{"compound": "CdI2-type cobalt(II) bromide", "system": "ferromagnetic configuration", "method": "DFT (LDA)", "largest local magnetic moment (spin contribution) [Bohr magnetons]": 2.238, "experiment": "CoBr2 (P-3m1): ordered moment 2.8 μB (for Co, neutron diffraction)"}
{"compound": "AgCrTe2", "space_group": "R3m", "system": "+2% biaxial strain in the (0001) plane", "method": "r2SCAN+rVV10", "largest local magnetic moment (spin contribution) [Bohr magnetons]": 3.232, "strain-induced change in total energy [meV atom⁻¹]": 4.771, "average in-plane stress (tensile positive) [GPa]": 1.396}
{"compound": "Sc₃TiO₆", "space_group": "P-62m", "method": "HSEsol", "largest local magnetic moment (spin contribution) [Bohr magnetons]": 0.642}
{"compound": "VSeTe", "system": "sheet, on the lattice of MoSeTe", "method": "PW91", "largest local magnetic moment (spin contribution) [Bohr magnetons]": 0.915}
{"compound": "MgNiGeO₄", "space_group": "Imma", "method": "PBE+U", "largest local magnetic moment (spin contribution) [Bohr magnetons]": 1.770}
{"compound": "B2 MnPd", "space_group": "Pm-3m", "method": "DFT-r2SCAN", "largest local magnetic moment (spin contribution) [Bohr magnetons]": 4.175, "experiment": "MnPd (P4/mmm): ordered moment 4.4 μB (for Mn, neutron diffraction)"}
{"compound": "Ti₃VO₈", "space_group": "C2/m", "system": "strained +3.6% in shear between [010] and [100]", "method": "DFT-PBE", "largest local magnetic moment (spin contribution) [Bohr magnetons]": 0.873, "strain-induced change in total energy [meV atom⁻¹]": 4.499, "τ [GPa]": 3.910}
{"compound": "V₂Cr₂TlO₁₀", "space_group": "C2/m", "method": "DFT-r2SCAN", "largest local magnetic moment (spin contribution) [Bohr magnetons]": 1.770}